DFT results

We ran HSE06 on K2NiF4-type barium orthoplumbate and found that its calculated E_gap is 2.54 eV. In experiments on it, the optical gap is 1.45 eV (from a Tauc plot, at an unstated temperature, by diffuse reflectance, on a powder).

We ran r2SCAN+rVV10 on As1 Cu1 Na2 in Cmcm, #63 and found that its calculated E_gap is 0.83 eV.

When Al7 Sb5 Te3 in R3m, #160 is calculated with r2SCAN+rVV10, the calculated E_gap is 1.31 eV.

We ran r2SCAN+U on cobalt(III) oxide (Co2O3) in I41/amd, #141 and found that its calculated E_gap is 0.92 eV. In experiments on Co2O3 (phase not stated), the band gap is 1.8 eV (approximate value).

When Sc17RuTaMo2O36 in P1 is calculated with HSE06, the calculated E_gap is 2.28 eV.

When N4 W1 Zn3 in Pmn21, #31 is calculated with HSE06, the calculated E_gap is 3.85 eV. Measurements on it find a band gap of 4.0 eV (powder, diffuse reflectance).

We ran r2SCAN on Ba3 Se1 Si4 in Pnma, #62 and found that its calculated E_gap is 1.63 eV.

We ran r2SCAN on Al1 F6 Rh1 in R32, #155 and found that its calculated E_gap is 1.97 eV.

When Cd7 Mg16 Sb2 Te23 in P1, #1 is calculated with HSEsol, the calculated E_gap is 1.51 eV.

When Ca1 N30 Pm30 Pt1 in R-3, #148 is calculated with r2SCAN (remark: 4f levels left out), the calculated E_gap is 0.73 eV.

When Ba1 Ge1 Os1 Sc2 in P4/nmm, #129 is calculated with r2SCAN, the calculated E_gap is 0.00 eV.

When ordered K1.75Li0.25Pb2O3 in R3, #146 is calculated with HSE06, the calculated E_gap is 2.33 eV.